Computed values

DFT (PBEsol) run on orthorhombic RuZrP (space group Pnma, #62) finished: density of states within about 0.4 eV of the Fermi level = 0.548 states/eV per atom
r2SCAN meta-GGA run on orthorhombic MoWSi₄ (space group Cmmm, #65), neutral vacant Mo site (Va_Mo), calculated in a cell of 36 atoms finished: density of states within about 0.4 eV of the Fermi level = 0.123 states/eV per atom
optB88-vdW run on hexagonal NbSe₂ (space group P6₃/mmc, #194), neutral interstitial H atom (Hᵢ), calculated in a cell of 24 atoms (remark: doubtful) finished: density of states within about 0.4 eV of the Fermi level = 0.580 states/eV per atom
r²SCAN+D3(BJ)-ATM run on orthorhombic MoHf₃N₄ (space group Pmn2₁, #31) finished: density of states within about 0.4 eV of the Fermi level = 0.337 states/eV per atom
DFT (PBE) run on CoNi3Si8 (space group Cmmm) finished: density of states within about 0.4 eV of the Fermi level = 0.226 states/eV per atom
DFT (PBE) run on rhombohedral AgCoAs₄ (space group R3̄m, #166), Ge dopant on an As site (Ge_As) (10-fold site), 6.25% Ge substitution finished: density of states within about 0.4 eV of the Fermi level = 0.474 states/eV per atom
DFT (PBE) run on monoclinic VTiSi₄ (space group P2₁/m, #11), Cr dopant on a vanadium site (Cr_V), 1/4 substitution finished: density of states within about 0.4 eV of the Fermi level = 0.480 states/eV per atom, spin polarisation near the Fermi level = 10.30 %, net spin moment of the cell = 2.322 μB, largest spin moment on one atom = 1.531 μB
DFT (PBE) run on triclinic TiHfSi₄ (space group P1̄, #2), Sc dopant on a Hf site (Sc_Hf), 1/6 substitution finished: density of states within about 0.4 eV of the Fermi level = 0.262 states/eV per atom
DFT (PBE) run on orthorhombic Nb₄CN₃ (space group Cmmm, #65), B dopant on a N site (B_N) (site 2 of 2), 8.33% B substitution finished: density of states within about 0.4 eV of the Fermi level = 0.390 states/eV per atom
DFT (PBE) run on tetragonal TiZrN₂ (space group P4/mmm, #123), Hf dopant on a Zr site (Hf_Zr), 12.5% Hf substitution finished: density of states within about 0.4 eV of the Fermi level = 0.396 states/eV per atom
optB88-vdW run on orthorhombic W₄Ge₃Si₅ (space group Amm2, #38), neutral vacant Si site (Va_Si) (next to 1 Ge, 4 Si and 5 W), calculated in a cell of 24 atoms finished: density of states within about 0.4 eV of the Fermi level = 0.335 states/eV per atom
r2SCAN meta-GGA run on tetragonal TiZrC₂ (space group P4/mmm, #123), neutral vacant C site (Va_C) (next to 2 Ti and 4 Zr), calculated in a cell of 32 atoms finished: density of states within about 0.4 eV of the Fermi level = 0.197 states/eV per atom
DFT (PBE) run on trigonal Al₅InAs₆ (space group P3̄m1, #164), Pb dopant on an Al site (Pb_Al) (site 2 of 3), 20% Pb substitution finished: density of states within about 0.4 eV of the Fermi level = 0.369 states/eV per atom
DFT (PBEsol) run on cubic Ni (space group Fm3̄m, #225) finished: density of states within about 0.4 eV of the Fermi level = 1.535 states/eV per atom, spin polarisation near the Fermi level = -64.80 %, largest spin moment on one atom = 0.608 μB, Drude plasma energy (mean over directions) = 7.193 eV, resistivity times mean free path, ρλ (mean over directions) = 3.912 10⁻¹⁶ Ω m² [observed: ordered moment = 0.62 μB (for Ni, neutron scattering), plasma energy = 4.88 eV (Drude fit by eye to infrared optical constants); Ni (Fm-3m): product of resistivity and mean free path = 18.3 10⁻¹⁶ Ω m² (film, 295 K, by Fuchs' model, Fuchs-Sondheimer fit of resistivity against thickness)]
PBE+D3 run on L12 AuCu₃, neutral Au-on-Cu antisite (Au_Cu), calculated in a cell of 32 atoms finished: density of states within about 0.4 eV of the Fermi level = 0.263 states/eV per atom
GFN1-xTB (tight binding) run on hexagonal MoNbS₂Se₂ (space group P6̄m2, #187), neutral vacant Mo site (Va_Mo), calculated in a cell of 24 atoms (remark: doubtful: it relaxed to a cell whose proportions differ from the given one's by over 8%) finished: density of states within about 0.4 eV of the Fermi level = 0.830 states/eV per atom